First-principles data

Calculations on rock-salt LaAs [Fm-3m] with PBE yield a shear modulus (Hill average) of 40.03 GPa, a Young's modulus (Hill average) of 99.78 GPa, an elastic constant C11 of 150.5 GPa, an elastic constant C12 of 23.06 GPa, an elastic constant C44 of 29.05 GPa and a Poisson's ratio (Hill average) of 0.246. With GW (G0W0 from PBE), we obtain for rock-salt sodium bromide [Fm-3m] a theoretical smallest direct gap of 6.549 eV. Experimentally, it has a band gap of 7.5 eV (NaCl structure, approximate value). Calculations on AsO3Pb [Fm-3m] with AM05 yield a theoretical band gap of 0.6 eV. With PBEsol, we obtain for cubic perovskite barium titanate (started as Pm-3m) a theoretical smallest direct gap of 1.912 eV. Experiment gives it a band gap of 3.41 eV (thermal gap from high-temperature equilibrium conductivity (above 600 C), conductivity minimum vs PO2). With PET-MAD-S 1.6 (machine-learned potential), we obtain for Cd6SeTe5 [Cmmm] a shear modulus (Hill average) of 26.08 GPa, a Young's modulus (Hill average) of 66.77 GPa, a Poisson's ratio (Hill average) of 0.280, a longitudinal speed of sound in a polycrystal of 3.486 km/s, a transverse speed of sound in a polycrystal of 1.927 km/s and an elastic Debye temperature of 212.0 K. Calculations on AuLi3 [Fm-3m] with revTPSS yield a volume of 15 Å³ per atom. Experimentally, AuLi3 (Fm-3m) has a volume of 15.64 Å³/atom (diffraction). With PET-OMat-S (machine-learned potential), we obtain for BGaP2 [P-4m2] a shear modulus (Hill average) of 75.78 GPa, a Young's modulus (Hill average) of 185.0 GPa, an elastic constant C11 of 214.8 GPa, an elastic constant C12 of 39.49 GPa, an elastic constant C13 of 69.55 GPa and an elastic constant C33 of 208.7 GPa. With PET-MAD-S 1.6 (machine-learned potential), we obtain for α-quartz silica a volume of 13 Å³ per atom. In experiments on SiO2 (P3221), the volume is 13.03 Å³/atom (diffraction). With PBEsol, we obtain for PtCu5 [C2/m] a density of states at the Fermi level of 0.351 states/eV per atom. Calculations on As2Fe2LiZn [P4mm] with MACE-MPA-0 (machine-learned potential) yield a shear modulus (Hill average) of 36.19 GPa, a Young's modulus (Hill average) of 95.86 GPa, an elastic constant C11 of 145.1 GPa, an elastic constant C12 of 57.97 GPa, an elastic constant C13 of 64.62 GPa and an elastic constant C33 of 155.5 GPa. Calculations on GaIn2O6Sc [R3] (-1.5% biaxial strain in the (0001) plane) with PBEsol yield an energy relative to the unstrained cell of 5.778 meV/atom and a mean in-plane stress, positive in tension of -5.335 GPa. With MACE-MPA-0 (machine-learned potential), we obtain for BiNaSeTe [P3m1] (P3m1 order with 33% unlike pairs) a volume of 39 Å³ per atom. With r2SCAN+rVV10, we obtain for MoS2Se2W [P3m1] (-2% biaxial strain in the (0001) plane) a volume of 19 Å³ per atom. Calculations on O6PbSrTi2 [I4mm] (-0.75% uniaxial strain along [001]) with PBEsol yield a lattice constant a of 5.513 Å, a lattice constant c of 7.925 Å, a density of 6.709 g/cm³, a mean distance to the nearest neighbour of 2.037 Å, a shortest distance from Ti to its first shell of neighbours of 1.827 Å and a mean transverse strain of 0.166 %. Calculations on ordered CdI1.5Cl0.5 [R-3m] (-0.8% biaxial strain in the (0001) plane) with r2SCAN+D3(BJ) (remark: doubtful) yield a hole mass (harmonic mean over directions) of 0.810 m_e. Calculations on Cu9Ni [P-6m2] with LAK yield a net moment of 0.0 μB per atom. Calculations on ordered Mo0.75W0.25S2 [Imm2] (+1% biaxial strain in the (010) plane) with rev-vdW-DF2 yield a theoretical smallest direct gap of 1.398 eV. Calculations on fcc copper with WC yield a volume of 11 Å³ per atom. As measured, it has a volume of 11.81 Å³/atom (diffraction). With PBEsol, we obtain for CoCuTi2 [P4/mmm] (+1% uniaxial strain along [100]) a volume of 13 Å³ per atom. With PBEsol+D3(BJ), we obtain for PbSiSn2 [Pmm2] (remark: doubtful) a density of states within about 0.2 eV of the Fermi level of 0.135 states/eV per atom. Calculations on C5Hf2Mo2W [R-3m] (-3% biaxial strain in the (0001) plane) with PBEsol yield a lattice constant a of 3.057 Å, a lattice constant c of 39.35 Å, a density of 12.40 g/cm³, a mean distance to the nearest neighbour of 2.177 Å, a shortest distance from C to its first shell of neighbours of 2.147 Å and a longest distance from C to its first shell of neighbours of 2.252 Å. Calculations on C3Ge2Si [P3m1] with r2SCAN+D3(BJ) yield a volume of 12 Å³ per atom. With PET-OMat-S (machine-learned potential), we obtain for SrGa2H2 [P-3m1] a volume of 16 Å³ per atom. Measurements on it find a volume of 15.71 Å³/atom (diffraction). Calculations on GeMg2O6Ti [R3] (+1.6% uniaxial strain along [0001], other dimensions held) with SCAN yield a theoretical smallest direct gap of 3.712 eV.